DFT (LDA) gives trigonal WMo2O8 (#164) a calculated bandgap of 0.00 eV.
MS2 predicts that cubic TiAuAl (#216) (at the lattice parameters of ZrAuAl) has a calculated bandgap of 0.58 eV.
DFT (LDA) gives monoclinic Zn2SnTe2Se2 (#3) (under an applied pressure of 6 GPa) a calculated bandgap of 0.00 eV.
WC+SOC gives WAl3 (Pmm2) a calculated bandgap of 0.00 eV.
MS-PBEl predicts that orthorhombic MoAl (#51) has a calculated bandgap of 0.00 eV.
hybrid DFT (HSE06) gives orthorhombic CrRh (#51) (under an applied pressure of 2 GPa) a calculated bandgap of 0.00 eV.
DFT (PBEsol) gives orthorhombic MgNb2O5 (#63) (at the lattice parameters of MgTi2O5) a calculated bandgap of 0.00 eV.
DFT (PBEsol) predicts that rhombohedral GaAl3P3Sb (#160) has a calculated bandgap of 0.48 eV.
DFT (PBEsol) predicts that BaSrW2O8 (I-4m2) has a calculated bandgap of 4.54 eV.
HSE03 predicts that rhombohedral MgSn2Zn4O7 (#160) has a calculated bandgap of 0.00 eV.
DFT (PBEsol) predicts that tetragonal Mg2HfZr7Zn2 (#107) (ε_[001] = +2%, uniaxial) has a calculated bandgap of 0.00 eV.
WC predicts that rhombohedral LaScO3 (#148) has a calculated bandgap of 3.94 eV. Experiment gives LaScO3 (Pnma) a band gap of 6.0 eV (onset of optical conductivity).
DFT (r2SCAN) predicts that RbAuH2 (R-3m) has a calculated bandgap of 3.39 eV.
HSEsol predicts that hexagonal TiMo3N4 (#187) has a calculated bandgap of 0.00 eV.
OFR2 predicts that trigonal InGaP2 (#156) has a calculated bandgap of 0.78 eV. In the lab, InGaP2 (phase not stated) shows a band gap of 1.8 eV.
HSE12s gives rhombohedral Ga3Al2N2P3 (#160) a calculated bandgap of 0.00 eV.